DFT results

- C<sub>12</sub>H<sub>10</sub>CuN<sub>12</sub> (P-1): r2SCAN+D3(BJ) (remark: doubtful) max. atomic spin moment m<sub>s</sub> 0.679 Bohr magnetons
- AlB2-type tantalum diboride (P6/mmm): DFT (r2SCAN) mean atomic volume 9.1 Å³ per atom [lab value: volume = 8.98 Å³/atom (diffraction)]
- SnFe<sub>3</sub> (Pm-3m): DFT (LDA) elastic stiffness c12 170.0 GPa, elastic stiffness c44 107.3 GPa, max. atomic spin moment m<sub>s</sub> 2.147 Bohr magnetons, ν<sub>H</sub> 0.343, longitudinal sound speed in the polycrystalline material 5.511 km/s, speed of sound (shear waves, polycrystal) 2.697 km/s [lab value: SnFe3 (D0_19, P63/mmc): ordered moment = 2.27 μB (for Fe, 77 K)]
- ScAgZn<sub>2</sub> (Fm-3m): RPA@r2SCAN (remark: doubtful: it includes the strain energy of another functional's geometry) ΔE<sub>f</sub> -0.25 eV atom⁻¹
- Pb<sub>5</sub>SnSe<sub>6</sub> (P-3m1), +2% biaxial strain in the (11-20) plane: DFT (PBEsol) calculated E<sub>g</sub> 0.00 eV
- cobalt disilicide (C2/m): hybrid DFT (HSE06) mean atomic volume 12.2 Å³ per atom [lab value: CoSi2 (Fm-3m): volume = 12.87 Å³/atom (diffraction)]
- Ag<sub>3</sub>Pd<sub>3</sub>InSb (Imm2): DFT (PBEsol) density of electronic states g(E) within roughly 0.2 eV on either side of the Fermi level 0.383 states/eV per atom
- C<sub>3</sub>H<sub>5</sub>N<sub>3</sub>O<sub>4</sub> (Cc), at 1.5 GPa: rVV10 calculated E<sub>g</sub> 3.40 eV
- Mn<sub>3</sub>Sn<sub>2</sub> (Pnma), +1.8% shear strain between [100] and [010]: hybrid DFT (HSE06) calculated E<sub>g</sub> 0.00 eV
- Ca<sub>2</sub>Ta<sub>2</sub>Ni<sub>11</sub>Pd (I4/mmm): DFT (LDA) (remark: doubtful: it includes the strain energy of another functional's geometry) ΔE<sub>f</sub> -0.13 eV atom⁻¹
- C<sub>18</sub>H<sub>10</sub>Cl<sub>2</sub> (P-1): HSE06+D3(BJ) (remark: doubtful) electron effective mass 4.08 mₑ
- iron tetraphosphide (C222<sub>1</sub>): r2SCAN+rVV10 ΔE<sub>f</sub> -0.35 eV atom⁻¹